{"formula": "NiCu", "sg": "Pm-3m", "xc": "DFT (LDA)", "volume [Å³/atom]": 10.5}
{"formula": "Al1 Ga4 In1 N6", "sg": "P3m1", "case": "-3% uniaxial strain along [0001]", "xc": "DFT-PBEsol", "volume [Å³/atom]": 11.7}
{"formula": "diamond-cubic Ge", "sg": "Fd-3m", "xc": "Tersoff (force field)", "volume [Å³/atom]": 22.6, "measured": "volume = 22.64 Å³/atom (298 K, diffraction)"}
{"formula": "Co6 Ta1 W1", "sg": "P-6m2", "case": "-2% biaxial strain in the (10-10) plane", "xc": "EAM (force field)", "volume [Å³/atom]": 12.3}